Computed values

Pb3Ti2SnO9 [P4/mmm], at 12 GPa by DFT-PBEsol => mean atomic volume 11.9 Å³/atom
tetragonal Cs3BrI2 [P4/mmm], +1% biaxial strain in the (001) plane by MACE-MPA-0 (machine-learned potential) => mean atomic volume 48.7 Å³/atom
orthorhombic Fe2Ru3Ge2Si [Pbam] by DFT-PBE => mean atomic volume 13.2 Å³/atom
PbSnSSe [R3m], -1.6% biaxial strain in the (0001) plane by DFT (LDA) => mean atomic volume 25.3 Å³/atom
orthorhombic intermetallic PdAg3 [Pnnm] by DFT-PBE => mean atomic volume 17.1 Å³/atom
tetragonal AgCuCl2 (silver copper chloride) [P4/mmm] by PET-OMat-S (machine-learned potential) => mean atomic volume 19.6 Å³/atom
monoclinic ZnCd5SSe5 [Pm] by DFT-PBE => mean atomic volume 28.0 Å³/atom
YSc5N6 [P-3m1], +1.2% biaxial strain in the (0001) plane by DFT-PBEsol => mean atomic volume 11.9 Å³/atom
trigonal HfSSe [P3m1] by PBE+D3(BJ) => mean atomic volume 22.9 Å³/atom
orthorhombic CrMnTe2 (chromium manganese telluride) [Pnnm], -0.75% biaxial strain in the (001) plane by DFT (LDA) => mean atomic volume 18.8 Å³/atom
tetragonal NaBiSn2O6 (sodium bismuth tin oxide) [P4mm] by MACE-MPA-0 (machine-learned potential) => mean atomic volume 14.9 Å³/atom
monoclinic In6ClBr5 [C2/m] by DFT-r2SCAN => mean atomic volume 30.7 Å³/atom
orthorhombic Pb2SnS4 (lead tin sulfide) [Ama2] by PET-MAD-S 1.6 (machine-learned potential) => mean atomic volume 27.0 Å³/atom
monoclinic Si2CGe [Pm], +1.6% uniaxial strain along [001] by GFN1-xTB (tight binding) => mean atomic volume 16.9 Å³/atom
Cd4HgSe5 [P3m1], P3m1 order with 10% unlike pairs by DFT-r2SCAN => mean atomic volume 29.1 Å³/atom
cubic ceria by DFT-PBEsol => mean atomic volume 13.3 Å³/atom; vs measured: volume 13.18 Å³/atom (298 K, diffraction)
cubic intermetallic MoGa [P213] by DFT-r2SCAN => mean atomic volume 15.4 Å³/atom
T2-Ta5B2Si [I4/mcm] by DFT-r2SCAN => mean atomic volume 14.0 Å³/atom
trigonal Bi4P2Te5Se [P3m1], -2% biaxial strain in the (10-10) plane by optB88-vdW => mean atomic volume 30.5 Å³/atom
hexagonal Ti2Al3C4 (titanium aluminum carbide) [P63/mmc] by MACE-MPA-0 (machine-learned potential) => mean atomic volume 10.9 Å³/atom
tetragonal SrCd2Ge2 (strontium cadmium germanide) [I4/mmm] by DFT-PBEsol => mean atomic volume 23.2 Å³/atom; vs measured: volume 24.18 Å³/atom (diffraction)
tetragonal Pb2SnTiO6 (lead tin titanium oxide) [P4/mmm] by DFT-PBEsol => mean atomic volume 12.7 Å³/atom
tetragonal Cu2AsF [P-4m2] by DFT-PBEsol => mean atomic volume 14.6 Å³/atom
hexagonal Sn3Ge3N8 [P-6], +1% uniaxial strain along [1-100] by DFT-PBEsol => mean atomic volume 14.3 Å³/atom
Sc2InAlN4 [P2/m] by SevenNet-l3i5 (machine-learned potential) => mean atomic volume 11.3 Å³/atom
rhombohedral In2Ga3N5 (indium gallium nitride) [R3m] by PET-MAD-S 1.6 (machine-learned potential) => mean atomic volume 13.0 Å³/atom
tetragonal HfZrO4 (HZO) [I41/a], +3% biaxial strain in the (001) plane by PET-OMat-S (machine-learned potential) => mean atomic volume 12.0 Å³/atom
cubic Ni (nickel) [Fm-3m], -0.75% uniaxial strain along [110] by DFT-PBE => mean atomic volume 10.8 Å³/atom; vs measured: unstrained Ni (Fm-3m): volume 10.94 Å³/atom (diffraction)
tetragonal intermetallic TiCo [P4/nmm] by PET-OMat-S (machine-learned potential) => mean atomic volume 13.4 Å³/atom
trigonal NbHf5CN5 [P3m1], at 4 GPa by PET-OMat-S (machine-learned potential) => mean atomic volume 11.5 Å³/atom
InGaAs2 [P3m1] by DFT-PBE => mean atomic volume 26.7 Å³/atom
Fe2Co2PdNi3 [Pmm2], +3% biaxial strain in the (001) plane by EAM (force field) => mean atomic volume 11.8 Å³/atom